Calculated properties

Formula	Space group	Case	Functional	Remark	Result	measured
SrSn4Se5	Immm	-	HSE06 hybrid DFT	-	lattice constant a 4.300 Å; lattice constant b 6.072 Å; lattice constant c 21.54 Å; density 5.652 g/cm³; mean distance to the nearest neighbour 3.015 Å	-
W3Si4	I4/mmm	-	r2SCAN meta-GGA	-	lattice constant a 3.182 Å; lattice constant c 19.00 Å; density 11.46 g/cm³; mean distance to the nearest neighbour 2.576 Å	-
SrGeS2	Pm	-	DFT (PBEsol)	-	lattice constant a 4.069 Å; lattice constant b 4.035 Å; lattice constant c 5.714 Å; density 4.147 g/cm³; mean distance to the nearest neighbour 2.500 Å; β of the conventional cell 106.7 °	-
Al3AsSb2	P3m1	at a pressure of 1 GPa	r2SCAN meta-GGA	-	lattice constant a 4.232 Å; lattice constant c 10.38 Å; density 4.119 g/cm³; mean distance to the nearest neighbour 2.554 Å; shortest distance from Sb to its first shell of neighbours 2.621 Å; longest distance from Sb to its first shell of neighbours 2.657 Å	-
In3SbTe2	Immm	at a pressure of 1 GPa	r2SCAN meta-GGA	-	lattice constant a 4.344 Å; lattice constant b 6.107 Å; lattice constant c 13.03 Å; density 6.928 g/cm³; mean distance to the nearest neighbour 3.028 Å; shortest distance from In to its first shell of neighbours 2.999 Å	-
B11 TiAg	P4/nmm	+1.6% uniaxial strain along [110]	r2SCAN meta-GGA	-	lattice constant a 2.909 Å; lattice constant c 8.128 Å; density 7.524 g/cm³; mean distance to the nearest neighbour 2.834 Å; shortest distance from Ti to its first shell of neighbours 2.770 Å; longest distance from Ti to its first shell of neighbours 2.949 Å	unstrained TiAg (tP4, P4/nmm): a = 4.11 Å
InAl2P3	Imm2	at 1 GPa	r2SCAN meta-GGA	-	lattice constant a 3.948 Å; lattice constant b 11.85 Å; lattice constant c 5.591 Å; density 3.324 g/cm³; mean distance to the nearest neighbour 2.383 Å; shortest distance from Al to its first shell of neighbours 2.352 Å	-
Zr2La2O5Te2	I4/mmm	at a pressure of 9 GPa	HSE06 hybrid DFT	-	lattice constant a 4.044 Å; lattice constant c 25.10 Å; density 6.435 g/cm³; mean distance to the nearest neighbour 2.309 Å; shortest distance from Zr to its first shell of neighbours 1.911 Å; longest distance from Zr to its first shell of neighbours 2.078 Å	-
Cu2NiPt	P4/mmm	-	r2SCAN meta-GGA	-	lattice constant a 3.639 Å; lattice constant c 3.697 Å; density 12.92 g/cm³; mean distance to the nearest neighbour 2.573 Å; mean distance from Cu to its 12 nearest neighbours 2.587 Å	-
AuSr2	Pnnm	-	r2SCAN meta-GGA	-	lattice constant a 7.252 Å; lattice constant b 7.589 Å; lattice constant c 4.530 Å; density 4.958 g/cm³; mean distance to the nearest neighbour 3.124 Å; shortest distance from Sr to its first shell of neighbours 3.124 Å	-
tetragonal TiBaO3	-	-	r2SCAN meta-GGA	-	lattice constant a 3.973 Å; lattice constant c 4.110 Å; density 5.969 g/cm³; mean distance to the nearest neighbour 2.085 Å; shortest distance from Ti to its first shell of neighbours 1.822 Å	a = 3.99, c = 4.04 Å (tetragonal perovskite), density 6.08 g/cm³
Zn2CdSTe2	I-4m2	uniaxial [001] strain of +1.5%	HSE06 hybrid DFT	-	lattice constant a 4.246 Å; lattice constant c 18.45 Å; density 5.295 g/cm³; mean distance to the nearest neighbour 2.571 Å; shortest distance from Cd to its first shell of neighbours 2.799 Å; longest distance from Cd to its first shell of neighbours 2.799 Å	-
WF5	C2/c	+2.4% isotropic strain within the (001) plane	r2SCAN+rVV10	-	lattice constant a 9.576 Å; lattice constant b 5.043 Å; lattice constant c 7.560 Å; density 5.609 g/cm³; mean distance to the nearest neighbour 1.879 Å; shortest distance from W to its first shell of neighbours 1.858 Å	-
Sn3O4	Pbam	-	r2SCAN meta-GGA	doubtful: two programs disagree under PBEsol	lattice constant a 7.696 Å	-
1T-NbSe2	P-3m1	-	rVV10	-	lattice constant a 3.525 Å; lattice constant c 6.326 Å; density 6.120 g/cm³; mean distance to the nearest neighbour 2.641 Å; shortest distance from Se to its first shell of neighbours 2.641 Å; longest distance from Se to its first shell of neighbours 2.641 Å	a = 3.53, c = 6.29 Å (1T); NbSe2 (P63/mmc): density 6.3 g/cm³
LaNaTe2	R-3m	-	r2SCAN meta-GGA	-	lattice constant a 4.639 Å; lattice constant c 22.41 Å; density 4.973 g/cm³; mean distance to the nearest neighbour 3.252 Å	-
IrAl2	Immm	-	r2SCAN meta-GGA	-	lattice constant a 2.915 Å; lattice constant b 3.603 Å; lattice constant c 8.006 Å; density 9.723 g/cm³; mean distance to the nearest neighbour 2.612 Å	-
Mg2CaNSb	P4/mmm	-	HSE06 hybrid DFT	-	lattice constant a 4.386 Å; lattice constant c 4.814 Å; density 4.024 g/cm³; mean distance to the nearest neighbour 2.418 Å	-
CdLa	R-3m	-	r2SCAN meta-GGA	-	lattice constant a 5.556 Å; lattice constant c 6.801 Å; density 6.885 g/cm³; mean distance to the nearest neighbour 3.401 Å; mean distance from La to its 8 nearest neighbours 3.402 Å	-
C54 TiGe2	Fddd	+1% biaxial strain in the (100) plane	r2SCAN meta-GGA	-	lattice constant a 5.022 Å; lattice constant b 8.711 Å; lattice constant c 8.819 Å; density 6.650 g/cm³; mean distance to the nearest neighbour 2.635 Å; shortest distance from Ti to its first shell of neighbours 2.635 Å	TiGe2 (Fddd): a = 8.611, b = 5.031, c = 8.789 Å (powder XRD, on the paper's own axes); unstrained TiGe2 (TiSi2 type, Fddd): density 6.69 g/cm³ (X-ray)
HfGe	Fm-3m	-	r2SCAN meta-GGA	-	lattice constant a 5.407 Å; density 10.55 g/cm³; mean distance to the nearest neighbour 2.704 Å; mean distance from Ge to its 6 nearest neighbours 2.704 Å	-
CoMoNb2	P4/mmm	uniaxial [001] strain of +3.6%	r2SCAN meta-GGA	-	lattice constant a 3.166 Å; lattice constant c 6.374 Å; density 8.854 g/cm³; mean distance to the nearest neighbour 2.742 Å; shortest distance from Mo to its first shell of neighbours 2.760 Å; longest distance from Mo to its first shell of neighbours 3.187 Å	-
GeSi3	Cc	uniaxial [100] strain of -3%	r2SCAN meta-GGA	-	lattice constant a 9.208 Å; lattice constant b 6.752 Å; lattice constant c 6.640 Å; density 3.504 g/cm³; mean distance to the nearest neighbour 2.342 Å; shortest distance from Si to its first shell of neighbours 2.316 Å	-
Rh2IrHf	P4/mmm	-	r2SCAN meta-GGA	-	lattice constant a 3.924 Å; lattice constant c 3.926 Å; density 15.84 g/cm³; mean distance to the nearest neighbour 2.775 Å	-
Ti4S5Te3	P3m1	-	r2SCAN+D3(BJ)	-	lattice constant a 3.522 Å; lattice constant c 24.90 Å; density 4.560 g/cm³; mean distance to the nearest neighbour 2.532 Å; shortest distance from Te to its first shell of neighbours 2.724 Å; longest distance from Te to its first shell of neighbours 2.777 Å	-
half-Heusler SnRhTa	-	-	r2SCAN meta-GGA	-	lattice constant a 6.161 Å; density 11.43 g/cm³; mean distance to the nearest neighbour 2.668 Å; shortest distance from Rh to its first shell of neighbours 2.668 Å; longest distance from Rh to its first shell of neighbours 2.668 Å	-
SnGe2Si5	P-42m	uniaxial [001] strain of -1%	r2SCAN meta-GGA	-	lattice constant a 5.653 Å; lattice constant c 5.574 Å; density 3.770 g/cm³; mean distance to the nearest neighbour 2.409 Å; shortest distance from Sn to its first shell of neighbours 2.532 Å; longest distance from Sn to its first shell of neighbours 2.532 Å	-
Cd3Pt4In	I4/mmm	-	r2SCAN meta-GGA	-	lattice constant a 4.222 Å; lattice constant c 15.37 Å; density 14.94 g/cm³; mean distance to the nearest neighbour 2.843 Å	-
CdZnMg3	Imm2	at a pressure of 0.5 GPa	r2SCAN meta-GGA	-	lattice constant a 4.599 Å; lattice constant b 7.916 Å; lattice constant c 5.652 Å; density 4.047 g/cm³; mean distance to the nearest neighbour 2.727 Å; shortest distance from Mg to its first shell of neighbours 2.696 Å	-
Pt2Si	I4/mmm	-	r2SCAN meta-GGA	-	lattice constant a 3.942 Å; lattice constant c 5.961 Å; density 14.99 g/cm³; mean distance to the nearest neighbour 2.471 Å; mean distance from Pt to its 10 nearest neighbours 2.700 Å	a = 3.933, c = 5.91 Å (tetragonal), density 15.196 g/cm³ (α, ZrH2 type, at 34 at.% Si, X-ray density)
GaInNAs	R3m	-	r2SCAN meta-GGA	-	lattice constant a 3.738 Å; lattice constant c 37.82 Å; density 5.952 g/cm³; mean distance to the nearest neighbour 2.195 Å; shortest distance from In to its first shell of neighbours 2.145 Å; longest distance from In to its first shell of neighbours 2.241 Å	-
InAlY2O6	Cm	-2% isotropic strain within the (100) plane	HSE06 hybrid DFT	-	lattice constant a 6.203 Å; lattice constant b 10.34 Å; lattice constant c 11.65 Å; density 5.546 g/cm³; mean distance to the nearest neighbour 1.979 Å; shortest distance from O to its first shell of neighbours 1.821 Å	-